B₄Hg₆O₉ (R3) by r²SCAN => mean atomic volume 16.6 Å3/atom
Cs2LiVO4 (Pmn21) by r²SCAN => mean atomic volume 18.4 Å3/atom [expt.: Cs2LiVO4 (Cmc21): volume = 19.02 Å³/atom (diffraction)]
Bi₂PbTe₂ (R3̄m) by r2SCAN+rVV10 => mean atomic volume 33.6 Å3/atom
FO₃PPb (P3₁) by r²SCAN => mean atomic volume 18.0 Å3/atom
CdClNO₃ (Pnma) by r2SCAN+rVV10 => mean atomic volume 15.7 Å3/atom
Li₃MgO₅Ta (Cm) by r²SCAN => mean atomic volume 9.3 Å3/atom
BaCa2P2 (P-3m1) by r²SCAN => mean atomic volume 30.9 Å3/atom
BrOV (P4/mmm) by r2SCAN+rVV10 => mean atomic volume 17.4 Å3/atom [expt.: BrOV (Pmmn): volume = 17.92 Å³/atom (diffraction)]
CuNaO₂ (C2/m) by r2SCAN+rVV10 => mean atomic volume 11.1 Å3/atom [expt.: volume = 11.44 Å³/atom (diffraction)]
In3Al3Si5O16 (P21) by r²SCAN => mean atomic volume 15.6 Å3/atom
Ni₃ThZn₂ (P6/mmm) by r²SCAN => mean atomic volume 15.0 Å3/atom
Cl₁₄In₄Li₄Mg₃ (Cmmm) by r2SCAN+rVV10 => mean atomic volume 23.2 Å3/atom